DFT results

orthorhombic tantalum nickel selenide(041) surface, terminated by Se (out of 3 Se), with Se, half a layer of Ta, Ni, Se, Ta, 3 Se, 2 Se (out of 3 Se) and Se beneath / r2SCAN+rVV10 / electron work function: 5.15 eV
Y2Fe2B2C(20-1) surface in C2/m, #12, B-terminated, with Fe beneath / r2SCAN / electron work function: 4.69 eV
LaGa2Al2(101) surface in I4/mmm, #139, terminated by half a layer of La, with Al beneath / r2SCAN / electron work function: 3.04 eV
ZrAu2(101) surface in I4/mmm, #139, terminated by half a layer of Au, with Zr beneath / r2SCAN / electron work function: 4.28 eV
ZrNi4Zn in F-43m, (100) surface, ending in Zn over 2 Ni / r2SCAN / electron work function: 4.65 eV
YAuGe in P63mc, (0001) surface, ending in Au over Ge / r2SCAN / electron work function: 5.01 eV
half-Heusler ThNiSn(110) surface, ThNiSn-terminated, with ThNiSn beneath / r2SCAN / electron work function: 3.47 eV
inverse Heusler Fe2NiSi(111) surface, Fe-terminated, with Si beneath / r2SCAN / electron work function: 3.56 eV
hexagonal MnNiGe(0001) surface, terminated by half a layer of Mn, with NiGe beneath / r2SCAN / electron work function: 3.83 eV
3R-niobium diselenide(0001) surface in R3m, #160, Se-terminated, with Nb beneath / r2SCAN+rVV10 / electron work function: 5.61 eV; vs observed: NbSe2 (P63/mmc): work function 5.9 eV
cobalt monogermanide(001) surface in Pnma, #62, Ge-terminated, with Co beneath / r2SCAN / electron work function: 4.67 eV
Sr2Zn4InGe3(001) surface in P-4m2, #115, terminated by half a layer of Zn, with Sr beneath / r2SCAN / electron work function: 3.62 eV
BaRhGe3(001) surface in I4mm, #107, Ba-terminated, with Ge beneath / r2SCAN / electron work function: 2.07 eV
frohbergite (iron ditelluride), (010) slab, Te-terminated, with Fe beneath / r2SCAN / electron work function: 4.81 eV
A15 Mo3Al in Pm-3n, (100) surface, ending in Mo over Mo2Al / r2SCAN / electron work function: 4.14 eV
B2 TmTl(111) surface, Tm-terminated, with Tl beneath / r2SCAN / electron work function: 2.98 eV